ordered Mg0.25Cd0.25Zn0.5Te (space group Amm2, orthorhombic) by LDA -> atomic volume 30.3 Å³ per atom
Ga2GeS (space group R-3m, rhombohedral), on the lattice of Sc2GeS by HSE06 -> lowest zone-center optical phonon frequency (negative if imaginary) -89.67 1/cm
trititanium aluminide (space group I4/mmm, tetragonal) by PBEsol -> ab-plane electron-phonon resistivity at 300 K 37.66 μΩ·cm, ρ_ph(300 K) along c 105.9 μΩ·cm, electron-phonon coupling strength λ 0.456, electronic mean free path ℓ at 300 K 2.856 nm [measured: Ti3Al (P63/mmc): resistivity = 118 μΩ cm (295 K), resistivity = 210 μΩ cm]
rock-salt quicklime (space group Fm-3m, cubic) by optB86b-vdW -> atomic volume 13.8 Å³ per atom [measured: volume = 13.95 Å³/atom (298 K, diffraction)]
TiAg (space group Pmma, orthorhombic), -2.4% biaxial strain in the (010) plane by LDA+SOC -> DOS near E_F (about ±0.2 eV) 1.320 states/eV per atom, maximum site-projected spin moment 0.589 μB, largest single-atom μ_orb (magnitude) 0.006 μB
CuPt-ordered In0.5Al0.5P (space group R3m, rhombohedral), at 3 GPa by PET-OMat-S (machine-learned potential) -> lattice thermal conductivity (κ_xx + κ_yy + κ_zz)/3 at 300 K 33.65 W/mK, κ_L (⊥ c, 300 K) 36.99 W/mK, c-axis lattice thermal conductivity at 300 K 26.97 W/mK, lattice thermal conductivity (κ_xx + κ_yy + κ_zz)/3 at 300 K with one isotope per element 33.75 W/mK
SnSi6C (space group P-42m, tetragonal) by r2SCAN -> E_f 0.31 eV per atom
KMgBN2 (space group I-4m2) by evGW@r2SCAN -> computed direct gap E_g,dir 3.618 eV
VIr3 (space group Pm-3m, cubic), at 3 GPa by MS2 -> DOS near E_F (about ±0.2 eV) 0.466 states/eV per atom, mean magnitude of the group velocity on the Fermi surface 5.305 10⁵ m/s
ordered AlSb0.5As0.5 (space group P4/mmm, tetragonal), +2.4% uniaxial strain along [110] by r2SCAN+SOC (remark: doubtful) -> energy difference ΔE with respect to the unstrained lattice 3.959 meV/atom
TiAu2Al (space group Fm-3m) by PBEsol (remark: without LO-TO splitting) -> top zone-centre optical mode 226 1/cm
AlB4N5 (space group I-4m2, tetragonal), -2.25% biaxial strain in the (001) plane, other dimensions held by TPSS -> energy difference ΔE with respect to the unstrained lattice 18.24 meV/atom, avg. in-plane stress (+ = tension) -19.68 GPa
Fe2PtPd (space group Cmmm, orthorhombic) by r2SCAN -> magnetic moment 1.77 μB per atom
ordered Sc0.4Ga0.4In0.2N (space group Immm, orthorhombic) by r2SCAN+D3(BJ) -> m_e* 0.55 m₀
Sr3MoO6 (space group C2/m, monoclinic), on the lattice of Ba3MoO6 by DD-RSH-CAM -> computed bandgap energy 4.65 eV
ordered Cd0.5Zn0.5SiSb0.5P1.5 (space group P1, triclinic), at 6 GPa by MACE-MPA-0 (machine-learned potential) -> lowest zone-center optical phonon frequency (negative if imaginary) 51.00 1/cm